Computed values

GGA-PBEsol predicts that a two-dimensional crystal of CuTe₂Cl has a lowest optical phonon at the zone centre (negative if imaginary) of 43.13 cm⁻¹. PBE+U predicts that TiRuFe2O6 (R3) has a magnetic moment of 0.00 μB/atom. HSE06@PBE predicts that a two-dimensional crystal of ordered MoS₀.₅Se₁.₅ (-3% uniaxial strain along a shortest lattice vector) has a calculated band gap of 2.06 eV. LDA predicts that Zn₃CdMg₂O₆ (Cm) (remark: doubtful: it includes the strain energy of another functional's geometry) has a formation energy of -2.04 eV/atom. GGA-PBE gives MgCdZnO3 (P3m1) (+1.5% uniaxial strain along [1-100], other dimensions held) an energy relative to the unstrained cell of 1.686 meV/atom and a uniaxial stress, positive in tension of 3.225 GPa. As measured, MgKF3 (Pm-3m) has a shear modulus of 48.75 GPa (perovskite, single crystal, 293 K, Hill average of single-crystal constants, ultrasonic pulse), a C11 of 138.5 GPa (298 K, ultrasonic pulse superposition), a C12 of 44.1 GPa (298 K, ultrasonic pulse superposition) and a C44 of 50 GPa (298 K, ultrasonic pulse superposition). r²SCAN predicts that perovskite MgKF₃ (Pm3̄m) has a shear modulus (Hill average) of 53.12 GPa, a Young's modulus (Hill average) of 130.7 GPa, an elastic constant C11 of 154.4 GPa, an elastic constant C12 of 44.16 GPa and an elastic constant C44 of 51.81 GPa. GGA-PBE gives Ga₂AsBi (P3m1) (+1% uniaxial strain along [1-100]) an energy relative to the unstrained cell of 0.462 meV/atom and a uniaxial stress, positive in tension of 0.553 GPa. PBE+U gives Al₃FeB₆O₁₅ (R3) a largest spin moment on one atom of 4.330 μB. Experimentally, unstrained SiC (phase not stated) has a hole mass of 1 m_e. PBE+D3 predicts that 21R-SiC (+1.5% biaxial strain in the (11-20) plane, other dimensions held) has a hole mass (harmonic mean over directions) of 0.674 m_e, an energy relative to the unstrained cell of 8.293 meV/atom and a mean in-plane stress, positive in tension of 8.084 GPa. MACE-MPA-0 (machine-learned potential) predicts that Nb₂ZrH₄ (I4₁/a) has a shear modulus (Hill average) of 64.57 GPa, a Young's modulus (Hill average) of 172.9 GPa, an elastic constant C11 of 266.0 GPa, an elastic constant C12 of 144.1 GPa, an elastic constant C13 of 135.2 GPa and an elastic constant C33 of 249.5 GPa. As measured, ScS (Fm-3m) has a volume of 17.23 Å³/atom (diffraction). GGA-PBEsol predicts that rocksalt ScS (Fm3̄m) has a volume of 17.0 Å³/atom. GGA-PBE gives ordered Cd₀.₆Hg₀.₄S₀.₆Se₀.₄ (R3m) a calculated band gap of 0.00 eV. GGA-PBE predicts that HgPbSe₂ (P4̄m2) has a density of 6.570 g/cm³, a mean distance to the nearest neighbour of 2.799 Å, a lattice constant a of 4.641 Å, a lattice constant c of 6.640 Å and a mean distance from the Pb site to its 4 nearest neighbours of 2.975 Å. SCAN predicts that GeSn7 (P-43m) (+1.6% uniaxial strain along [110]) has a density of states within about 0.2 eV of the Fermi level of 0.082 states/eV per atom, an energy relative to the unstrained cell of 1.528 meV/atom and a uniaxial stress, positive in tension of 0.946 GPa. PBE+D3(BJ) predicts that SnPbNa₂O₄ (P6̄m2) (remark: doubtful: it includes the strain energy of another functional's geometry) has a formation energy of -1.41 eV/atom. LDA gives ordered AlTe₀.₂₅Se₀.₅S₀.₂₅ (P3m1) a hole mass (harmonic mean over directions) of 0.307 m_e. GGA-PBEsol gives a two-dimensional crystal of AsSbS₃ a calculated band gap of 0.79 eV. Experimentally, Th2Ag (I4/mcm) has a volume of 28.06 Å³/atom (diffraction). GGA-PBEsol predicts that Th2Ag (I4/mcm) has a volume of 26.8 Å³/atom. LDA gives VNbS₄ (P6̄m2) a density of states within about 0.2 eV of the Fermi level of 0.869 states/eV per atom, a spin polarisation near the Fermi level of -10.14 % and a largest spin moment on one atom of 0.342 μB. GGA-PBE gives MoW₂O₉ (Cmmm) (at 2.5 GPa) a volume of 15.1 Å³/atom. MACE-MPA-0+D3(BJ) (machine-learned potential) gives Ti₂YKO₆ (Amm2) a formation energy of -3.21 eV/atom. HSE06@PBE gives MgZn5S3Se3 (P3m1) a calculated smallest direct gap of 2.441 eV. GFN1-xTB (tight binding) predicts that B6N5P (P-62m) (at 1.5 GPa) has a volume of 9.3 Å³/atom. LDA gives ordered RuGe₀.₂₅Si₀.₇₅ (R3) a calculated band gap of 0.17 eV. GGA-PBE gives Ir₃WO₈ (R3̄) (+2.4% biaxial strain in the (0001) plane, other dimensions held) a density of states within about 0.4 eV of the Fermi level of 0.319 states/eV per atom. LDA gives NbTaO₅ (Pm) (+2% biaxial strain in the (010) plane, other dimensions held) (remark: doubtful) an electron effective mass of 0.74 m_e. SevenNet-l3i5 (machine-learned potential) gives HgCs₂GeBr₆ (P4/mmm) (-3% biaxial strain in the (001) plane) an energy relative to the unstrained cell of 10.00 meV/atom and a mean in-plane stress, positive in tension of -1.531 GPa. GGA-PBEsol gives ordered Cs₂Na₀.₅Li₀.₅SbCl₆ (I4/mmm) (-1% uniaxial strain along [001]) a mean transverse strain of 0.246 %. PET-MAD-S 1.6 (machine-learned potential) gives LuYF₆ (P2/m) a shear modulus (Hill average) of 40.57 GPa, a Young's modulus (Hill average) of 105.2 GPa, a Poisson's ratio (Hill average) of 0.297, a longitudinal speed of sound in a polycrystal of 5.039 km/s, a transverse speed of sound in a polycrystal of 2.709 km/s and an elastic Debye temperature of 372.0 K. PET-OMat-S (machine-learned potential) predicts that Ni₂PtMn (R3̄m) (remark: not the ground state) has a lowest optical phonon at the zone centre (negative if imaginary) of 70.57 cm⁻¹. GGA-PBEsol predicts that Ti₃TaSi₄ (Pmmm) (+4.5% biaxial strain in the (001) plane) has a volume of 15.1 Å³/atom. PET-MAD-S 1.6+D3(BJ) (machine-learned potential) predicts that SnHfI₈ (P2) (remark: without LO-TO splitting) has a highest zone-center phonon of 192 cm-1.